- NiLaSiN (space group P4/nmm): PBEsol+DMFT largest screened d-shell local moment in the paramagnetic phase 0.056 μB, max. d-shell μ<sub>inst</sub> 0.985 μB, mass enhancement m*/m 1.139
- AlAs (space group P42/mnm): sX-LDA computed band gap E<sub>g</sub> 1.69 eV; vs experimental value: AlAs (F-43m): band gap 2.17 eV (298 K)
- VMoB3 (space group Amm2), 1 + 1 superlattice: r2SCAN+SOC electronic density of states near the Fermi level (within about 0.4 eV) 0.372 states/eV per atom
- CVMo (space group P-3m1), 4 + 4 superlattice: DFT (PBEsol) V/N 11.5 A^3/atom
- Ga<sub>4</sub>Se<sub>4</sub>TeS (space group Imm2), superlattice, 1/1 stacking: AM05 (remark: doubtful) electron effective mass m* 0.19 m_0
- VMn<sub>2</sub>Si (space group F-43m): SevenNet-0 (machine-learned potential) polycrystalline longitudinal elastic wave velocity v<sub>l</sub> 5.798 km/s, v<sub>t</sub> (polycrystal) 1.984 km/s, elastic-constant Debye temperature T<sub>D</sub> 297.8 K
- AlTiZrHfN (space group Pmma), superlattice, 2/2 stacking: HSE06 hybrid DFT formation energy -1.04 eV per atom
- GaPdNiBa (space group P2/m), superlattice, 1/1 stacking: SevenNet-0 (machine-learned potential) V/N 23.2 A^3/atom
- ε-TaN (space group P-62m): SevenNet-0 (machine-learned potential) V/N 11.5 A^3/atom; vs experimental value: volume 11.34 Å³/atom (diffraction)
- Ba<sub>2</sub>CPNIBr (space group Cm), superlattice, 1/1 stacking: MS2 hole effective mass (harmonic mean over directions) 2.069 m_0, median of the optical transition energies 6.712 eV
- Ir<sub>2</sub>CaSrO<sub>6</sub> (space group C2/m), superlattice, 2/2 stacking: PBEsol+SOC magnetic moment 0.01 μB per atom
- Cd<sub>5</sub>ZnS<sub>2</sub>Te<sub>4</sub> (space group P3m1): r2SCAN meta-GGA V/N 30.7 A^3/atom
- Zr8TeSe2S (space group P2/m), 2 + 2 superlattice: SevenNet-0 (machine-learned potential) K<sub>0</sub> 108 GPa
- ZnCdCa<sub>2</sub>Se<sub>2</sub>S<sub>2</sub> (space group Pm), superlattice, 2/2 stacking: DFT (PBEsol) formation energy -1.17 eV per atom
- SnCo<sub>2</sub>Mn<sub>4</sub>Si (space group P-4m2), superlattice, 1/1 stacking: MACE-MPA-0 (machine-learned potential) K<sub>0</sub> 128 GPa
- Ti2In2N (space group R-3m): mBEEF electronic density of states near the Fermi level (within about 0.4 eV) 0.516 states/eV per atom
- NbRuSrBaO<sub>6</sub> (space group R-3m), superlattice, 2/2 stacking: SevenNet-l3i5 (machine-learned potential) V/N 13.5 A^3/atom
- InAgAu<sub>4</sub> (space group Cmmm): r2SCAN meta-GGA a 4.955 Å, b-axis lattice constant 8.903 Å, lattice constant c 4.958 Å, theoretical density 15.34 g/cc, avg. NN distance r<sub>NN</sub> 2.884 Å, average distance between Ag and its 10 nearest neighbours 2.902 Å
- AuCr<sub>3</sub> (space group Pm-3n): r2SCAN meta-GGA electronic density of states near the Fermi level (within about 0.4 eV) 1.078 states/eV per atom
- Y4CdAuZn2 (space group Pmm2), 1 + 1 superlattice: r2SCAN meta-GGA electronic density of states near the Fermi level (within about 0.4 eV) 0.697 states/eV per atom
- Ir3NiAu (space group P2/m), 1 + 1 superlattice: r2SCAN meta-GGA electronic density of states near the Fermi level (within about 0.4 eV) 1.037 states/eV per atom, spin polarization P close to the Fermi level -17.14 %, largest atomic spin magnetic moment 0.810 μB
- InAg (space group Pnma): r2SCAN meta-GGA theoretical density 8.848 g/cc, avg. NN distance r<sub>NN</sub> 2.875 Å, a 6.242 Å, b-axis lattice constant 4.587 Å, lattice constant c 5.838 Å, average distance between Ag and its 8 nearest neighbours 2.929 Å
- Ni<sub>8</sub>FeCr (space group P4/m), superlattice, 1/1 stacking: SevenNet-l3i5 (machine-learned potential) G<sub>H</sub> 80.01 GPa, E<sub>VRH</sub> 211.6 GPa, ν<sub>H</sub> 0.322, polycrystalline longitudinal elastic wave velocity v<sub>l</sub> 5.895 km/s, v<sub>t</sub> (polycrystal) 3.019 km/s, elastic-constant Debye temperature T<sub>D</sub> 453.8 K
- ZrS2 (space group Fm-3m): DFT (PBEsol) reflectance (589 nm) 36.71 %, refractive index n (λ = 589 nm) 3.636, imaginary refractive index (589 nm) 1.220, refractive index n (λ = 193 nm) 0.996, imaginary refractive index (193 nm) 2.087; vs experimental value: ZrS2 (P-3m1): refractive index 3.14 (at 589 nm, middle principal value)
- Cd2Hg2SeTe3 (space group P3m1), 2 + 2 superlattice: HSE06 hybrid DFT computed band gap E<sub>g</sub> 0.49 eV
- CuCoMo<sub>2</sub> (space group Pmm2): DFT (PBEsol) V/N 12.9 A^3/atom
- Ni<sub>4</sub>LuYSb<sub>2</sub> (space group P-6m2), superlattice, 1/1 stacking: r2SCAN meta-GGA V/N 17.1 A^3/atom
- Pd<sub>2</sub>Zr<sub>2</sub>La (space group I4/mmm): r2SCAN meta-GGA electronic density of states near the Fermi level (within about 0.4 eV) 0.819 states/eV per atom
- rock salt TaC: r2SCAN meta-GGA K<sub>0</sub> 341 GPa; vs experimental value: bulk modulus 344 GPa (room-temperature experiment of Brown et al. 1966)
- PbMgBa (space group Pnma): PET-OMAD-S (machine-learned potential) V/N 32.4 A^3/atom
- TiTaWCo (space group F-43m): r2SCAN meta-GGA formation energy -0.09 eV per atom
- In<sub>2</sub>Pt (space group Fm-3m): MACE-MPA-0 (machine-learned potential) formation energy -0.50 eV per atom